With AM05+SOC, we obtain for B2 SiRu (+0.8% biaxial strain in the (001) plane) an average volume per atom of 12 Å³/atom. Calculations on tetragonal Sr2HfPbO6 (#87) with SCAN yield an average volume per atom of 14 Å³/atom. With GGA-PBE, we obtain for Ca6N2SbAs (Fm-3m) (-1.2% biaxial strain in the (110) plane) an average volume per atom of 22 Å³/atom. Calculations on monoclinic indium monosulfide (#12) with vdW-DF-cx yield an average volume per atom of 23 Å³/atom. Experiment gives InS (Pnnm) a volume of 23.29 Å³/atom (diffraction). Calculations on cubic Zr3VO8 (#221) (at 4 GPa) with MACE-MPA-0 (machine-learned potential) yield an average volume per atom of 11 Å³/atom. With BLYP, we obtain for rhombohedral IGZO (#160) an average volume per atom of 13 Å³/atom. Calculations on hexagonal dicalcium silicate (#186) with GGA-PBEsol yield an average volume per atom of 14 Å³/atom. As measured, Ca2SiO4 (P21/c) has a volume of 12.33 Å³/atom (diffraction). With PET-MAD-S 1.6 (machine-learned potential), we obtain for orthorhombic GaBNSb (#25) an average volume per atom of 18 Å³/atom. Calculations on trigonal Ti3CN2 (#164) (+1% biaxial strain in the (11-20) plane) with GGA-PBE yield an average volume per atom of 10 Å³/atom. Calculations on orthorhombic copper thiophosphate (#26) with GGA-PBEsol yield an average volume per atom of 17 Å³/atom. Measurements on Cu3PS4 (Pmn21) find a volume of 17.52 Å³/atom (diffraction). Calculations on rhombohedral copper gallium oxide (#160) (-0.5% uniaxial strain along [1-100]) with GGA-PBEsol yield an average volume per atom of 12 Å³/atom. Experiment gives unstrained CuGaO2 (R-3m) a volume of 11.32 Å³/atom (diffraction). With r²SCAN, we obtain for cubic cesium hexafluorogermanate (#225) an average volume per atom of 20 Å³/atom. Experiment gives it a volume of 20.18 Å³/atom (diffraction).